At the PBE+D3(BJ) level, monoclinic indium monoselenide shows an atomic volume of 25.9 Å^3/atom.
At the PET-OMAD-S+D3(BJ) (machine-learned potential) level, InGa3SeS3 (space group P3m1) shows an atomic volume of 22.0 Å^3/atom.
At the DFT (LDA) level, ordered GaTe0.5Se0.5 (space group P-6m2) (ε_biax = -1.2% in the (0001) plane) shows an atomic volume of 26.1 Å^3/atom.
According to DFT-PBEsol, Ga4NPAs2 (space group Ama2) has an atomic volume of 18.6 Å^3/atom.
At the PET-MAD-S 1.6 (machine-learned potential) level, K2Au3 (space group Immm) shows an atomic volume of 27.3 Å^3/atom. Experiment gives it a volume of 27.04 Å³/atom (diffraction).
At the PET-OMat-S (machine-learned potential) level, PdNi3Ge4 (space group Pm) (under 10 GPa) shows an atomic volume of 13.5 Å^3/atom.
At the vdW-DF-C09 level, CdPbO2 (space group P4mm) shows an atomic volume of 16.6 Å^3/atom.
At the DFT-PBEsol level, Li3Co2NbO6 (space group C2/m) shows an atomic volume of 9.2 Å^3/atom.
According to DFT-PBEsol, Ga3AlP2As2 (space group P-4m2) has an atomic volume of 21.5 Å^3/atom.
According to SevenNet-l3i5+D3(BJ) (machine-learned potential), ordered Sn0.25Si0.75O2 (space group Immm) has an atomic volume of 8.9 Å^3/atom.
At the DFT (LDA) level, Li2SbNbO6 (space group R-3) shows an atomic volume of 10.2 Å^3/atom.
According to MACE-MPA-0 (machine-learned potential), silica (space group Pccn) has an atomic volume of 14.0 Å^3/atom. Experimentally, SiO2 (P3221) has a volume of 12.57 Å³/atom (diffraction).